Simulation summary

r²SCAN run on AlGaS₃ in Cc finished: length of lattice vector a = 11.28 angstrom, unit-cell parameter b = 6.475 angstrom, c = 7.040 angstrom, crystal density = 2.917 g/cc, avg. NN distance r_NN = 2.232 angstrom, cell angle beta (conventional cell) = 121.3 °
rigid-ion Morse (force field) run on 3R-copper aluminum dioxide, +3% equibiaxial strain in (101̄0) finished: average volume per atom = 10 A^3/atom [experimental value: unstrained CuAlO2 (R-3m): volume 10.04 Å³/atom (diffraction)]
r²SCAN run on V2MoCr in F-43m, +1.5% biaxial strain in the (001) plane finished: average volume per atom = 13 A^3/atom
DFT-LDA run on cubic BAs in F-43m, -3% uniaxial strain along [001] finished: strain energy = 9.774 meV atom⁻¹, uniaxial stress σ (positive in tension) = -7.604 GPa